Calculated properties

compound & symmetry & case & experiment & functional & calculated band gap [eV] \\
\hline
trigonal selenium & - & -2% (11$\bar{2}$0) biaxial strain & unstrained Se (P3121): band gap 1.74 eV & LDA & 0.5 \\
WCo$_2$TeO$_8$ & P2, monoclinic & - & - & PBE & 0.0 \\
SbGa$_2$As$_3$ & P3m1, trigonal & - & - & HSE03 & 0.0 \\
KCu2NbSe4 & Ama2 & at 2 GPa & - & PBE & 1.4 \\
A-type Lu2O3 & P-3m1 & on the lattice of Y2O3 & unstrained Lu2O3 (Ia-3): band gap 5.79 eV (optical spectra) & HSE06 & 5.4 \\
Cs2Ge2Br3I3 & Cm & -2.4% biaxial strain in the (001) plane & - & GLLB-SC & 0.5 \\
TiMnSrSe$_4$ & Imma, orthorhombic & +3% (001) biaxial strain & - & PBEsol & 0.0 \\
rhombohedral AlBiO$_3$ & R3c, rhombohedral & starting from the R3c structure & - & WC & 2.8 \\